monoclinic Zn4S3O [Cm, monoclinic], biaxially strained by +2.4% in the (010) plane, cell otherwise fixed by PBEsol+D3 => calculated Eg 0.66 eV
orthorhombic ordered RbCl0.6Br0.4 [Immm, orthorhombic] by PBE => electron band mass 0.40 m_e
Mn2FeCo [P4/mmm] by PBE => magnetic moment 1.75 Bohr magnetons per atom
MoSe2, atomically thin sheet by PBEsol => IP 5.36 eV
tetragonal BaTiO3 [P4mm] by PBEsol (remark: doubtful) => hole effective mass mh* harmonically averaged over directions 1.252 m_e
orthorhombic CuCaOTe [Cmcm, orthorhombic] by revTPSS (remark: doubtful: it includes the strain energy of another functional's geometry) => enthalpy of formation -1.25 eV atom⁻¹
cubic PtVSi [F-43m, cubic] by r²SCAN => magnetic moment 0.33 Bohr magnetons per atom
triclinic PbK4O4 [P-1, triclinic], at 1.5 GPa by r²SCAN => lattice parameter a 6.521 Å, cell length b 6.519 Å, lattice parameter c 9.725 Å, mass per unit volume 3.932 g cm⁻³, average distance from each atom to its closest neighbor 2.323 Å, d_min(O–first shell) 2.071 Å; vs measured: PbK4O4 (P-1): a = 6.586, b = 6.584, c = 9.866 Å (diffraction, on the paper's own axes)
MnCoFe2 [C2/m] by PBEsol (remark: doubtful) => lattice parameter a 8.123 Å, cell length b 2.430 Å, lattice parameter c 4.236 Å, mass per unit volume 9.092 g cm⁻³, average distance from each atom to its closest neighbor 2.430 Å, conventional unit cell angle β 99.76 °
rhombohedral W2TaN3 [R32, rhombohedral], +3% biaxial strain parallel to (0001) by MACE-MPA-0 (machine-learned potential) => V/N 10.5 Å^3/atom
hexagonal VReS2Se2 [P-6m2, hexagonal] by PBE+D3(BJ) => mean density of states in a window of roughly ±0.2 eV centred on EF 0.708 states/eV per atom
InGaAsP [Cm], -3% biaxial strain in the (010) plane, other dimensions held by SCAN => electron band mass 0.09 m_e
tetragonal Zn2Mg5O7 [I4/mmm, tetragonal] by PBE => V/N 9.8 Å^3/atom
BiSe [P63mc] by MACE-MPA-0 (machine-learned potential) (remark: doubtful: it includes the strain energy of another functional's geometry) => enthalpy of formation -0.03 eV atom⁻¹; vs measured: BiSe (P-3m1): formation enthalpy = -46.1 kJ/mol (298.15 K)
orthorhombic SnZn2O4 [Pbam, orthorhombic] by r²SCAN => V/N 11.6 Å^3/atom
rhombohedral AlFeBi2O6 [R3, rhombohedral] by PBE (remark: not the ground state) => highest spin magnetic moment among all atomic sites 4.134 Bohr magnetons
monoclinic ordered Hf0.25Zr0.5Ti0.25O2 [Pm, monoclinic], +3.6% [010]/[100] shear strain by PBE => average distance from each atom to its closest neighbor 2.051 Å, d_min(Ti–first shell) 1.925 Å, maximum first-shell bond length around titanium 2.570 Å
cubic CoFe7 [Im-3m, cubic], +2.4% biaxial strain parallel to (001) by PBE => mean density of states in a window of roughly ±0.2 eV centred on EF 0.826 states/eV per atom, spin polarisation in the vicinity of the Fermi level 30.71 %, highest spin magnetic moment among all atomic sites 2.443 Bohr magnetons
monoclinic PdPtIr2Si4 [Pm, monoclinic], -0.8% biaxial strain parallel to (001) by r²SCAN => maximum first-shell bond length around platinum 3.002 Å, out-of-plane strain normal to (001) 0.658 %
tetragonal In2O2Te [I4/mmm, tetragonal], with the lattice vectors of Bi2O2Te by r²SCAN => average distance from each atom to its closest neighbor 2.502 Å, ⟨d⟩ from the In site to its 4 NNs 2.234 Å
tetragonal Ni6FeMn [P4/mmm, tetragonal], biaxially strained by +1.5% in the (100) plane, cell otherwise fixed by PBE => magnetic moment 1.28 Bohr magnetons per atom
orthorhombic CuPtCoTi [Pmmm, orthorhombic] by PBEsol (remark: doubtful) => mean density of states in a window of roughly ±0.2 eV centred on EF 0.228 states/eV per atom
trigonal Al7V6Ba7 [P-3m1, trigonal] by PBE => highest spin magnetic moment among all atomic sites 0.000 Bohr magnetons
V3Co4NiSi4 [Pm], -2.4% biaxial strain in the (001) plane by PBE => V/N 11.6 Å^3/atom